crystal & space group & system & lab value & theory & remark & result \\
\hline
Rh3Ni & I4/mmm, tetragonal & (100)-oriented surface, 5.6 Å thick & - & r2SCAN meta-GGA & doubtful & magnetic moment per atom 0.47 μB per atom \\
NiAuBi3 & P2_1/m, monoclinic & - & - & MACE-MPA-0 (machine-learned potential) & - & shear modulus (VRH average) 14.58 GPa; VRH Young's modulus 39.63 GPa; polycrystalline Poisson's ratio ν (Hill average) 0.359; longitudinal wave speed cL in a polycrystal 2.408 km s⁻¹; transverse elastic wave velocity in the polycrystal 1.129 km s⁻¹; Debye temperature derived from elastic moduli 128.4 K \\
Zr2TiZn3 & P4/mmm & (101) surface, 6.1 Å film & - & r2SCAN meta-GGA & - & avg. NN distance rNN 2.761 angstrom; film thickness measured between the outermost atomic centers 5.122 angstrom; smallest interatomic separation 2.673 angstrom \\
Zr2PdGa & P4/mmm, tetragonal & - & - & HSE06 hybrid DFT & - & elastic stiffness constant C33 188.6 GPa; elastic stiffness constant C44 66.62 GPa; polycrystalline Poisson's ratio ν (Hill average) 0.371 \\
TiCu4 & Pnma, orthorhombic & - & formation enthalpy -27.65 kJ/mol, or -0.05731 eV/atom (calorimetry) & vdW-DF3-opt1 & doubtful: it includes the strain energy of another functional's geometry & enthalpy of formation -0.11 eV atom⁻¹ \\
Zr2Ga & I4/mcm, tetragonal & - & - & DFT (PBEsol) & - & DOS near EF (about ±0.4 eV) 1.062 states/eV per atom; shear modulus (VRH average) 56.19 GPa; VRH Young's modulus 144.9 GPa; elastic stiffness constant C11 163.6 GPa; elastic stiffness constant C12 89.45 GPa; elastic stiffness constant C13 89.19 GPa \\
BaLa3 & R-3m, rhombohedral & - & - & PET-OMAD-S (machine-learned potential) & - & shear modulus (VRH average) 3.85 GPa; VRH Young's modulus 10.77 GPa; elastic stiffness constant C11 28.16 GPa; elastic stiffness constant C12 17.56 GPa; elastic stiffness constant C13 10.39 GPa; elastic stiffness constant C33 26.78 GPa \\
Ag2Cu7Al3 & Imm2, orthorhombic & - & - & r2SCAN+D3(BJ)-ATM & - & DOS near EF (about ±0.4 eV) 0.269 states/eV per atom \\
NaAg2BiBr6 & R3, rhombohedral & neutral O interstitial defect (O_i), 30-site supercell, all Δμ = 0 relative to the elemental phases & - & DFT (PBEsol) & - & formation enthalpy 0.26 eV \\
BaAgZn2Pb & Imm2 & - & - & r2SCAN meta-GGA & - & DOS near EF (about ±0.4 eV) 0.451 states/eV per atom \\
B2 GdCu & - & (110)-oriented surface, 7.3 Å thick & - & HSEsol & - & magnetic moment per atom 3.91 μB per atom \\
BaSr2AlO4F & I4/mcm, tetragonal & substitutional Cd on the Sr site (Cd_Sr), 1 out of 8 & - & HSE06 hybrid DFT & - & unit cell dimension a 6.876 angstrom; length of lattice vector c 11.12 angstrom; average distance from the dopant site to its 8 nearest neighbors 2.558 angstrom; ΔV/V (per-atom volumes) -1.416 % \\
Ca4MgTeS4 & Immm, orthorhombic & - & - & HSE06 hybrid DFT & doubtful: it includes the strain energy of another functional's geometry & E_mix (ref. Ca4MgS5 and Ca4MgTe5, both Immm) 46.55 meV/atom \\
Nb3Te4 & P6_3/m, hexagonal & substitutional I on the Te site (I_Te) (6-fold site), 1 out of 16 & - & HSE06 hybrid DFT & - & DOS near EF (about ±0.4 eV) 0.283 states/eV per atom \\
Sc2Bi2Sb2Te9 & Cm & sheet, 1 layer & - & r2SCAN+D3(BJ) & - & cleaving energy 0.30 J m-2 \\
PdAu2Zn6 & C2/m, monoclinic & - & - & PET-MAD-S 1.6 (machine-learned potential) & - & bulk modulus B0 99 GPa \\
CuSbS & Pnma & Nb substituting for Sb, 1 in 8 & - & rMS-RPBEl & doubtful: the moment doesn't fit the electron count, so bands are partly filled on this k-mesh & total magnetization of the cell 1.843 μ_B; largest atomic spin magnetic moment 1.254 μ_B \\
TaRuCo & P6_3/mmc, hexagonal & (10-10)-oriented surface, 10.9 Å thick & - & r2SCAN meta-GGA & - & DOS near EF (about ±0.2 eV) 0.502 states/eV per atom; electron spin polarization in an energy window around EF -15.39 %; largest atomic spin magnetic moment 1.436 μ_B \\
Au5Ag4Zn4 & I4/m, tetragonal & - & - & PET-OMat-S (machine-learned potential) & - & shear modulus (VRH average) 21.61 GPa; VRH Young's modulus 60.65 GPa; elastic stiffness constant C11 123.4 GPa; elastic stiffness constant C12 96.47 GPa; elastic stiffness constant C13 94.42 GPa; elastic stiffness constant C33 122.8 GPa \\
MgPbSnSe3 & P3m1 & (11-20) surface, 6.2 Å film & - & r2SCAN meta-GGA & - & computed minimum direct energy gap 0.764 eV \\
InGa4NAs4 & R3m & Al substituting for Ga (site 1 of 4), 1 in 16 & - & r2SCAN+D3(BJ)-ATM & - & computed highest occupied to lowest unoccupied eigenvalue gap 0.000 eV \\
In2GaAl3As6 & P31m, trigonal & - & - & r2SCAN meta-GGA & - & computed largest gap near EF 1.246 eV; computed highest occupied to lowest unoccupied eigenvalue gap 1.246 eV \\
Ti2CrRh & P4/mmm, tetragonal & - & - & BLYP & - & DOS near EF (about ±0.4 eV) 0.834 states/eV per atom \\
SrI4 & P-1 & neutral I vacancy (next to 2 I and 1 Sr), 30-atom cell, Sr-rich & - & PET-OMat-S (machine-learned potential) & - & formation enthalpy -0.55 eV \\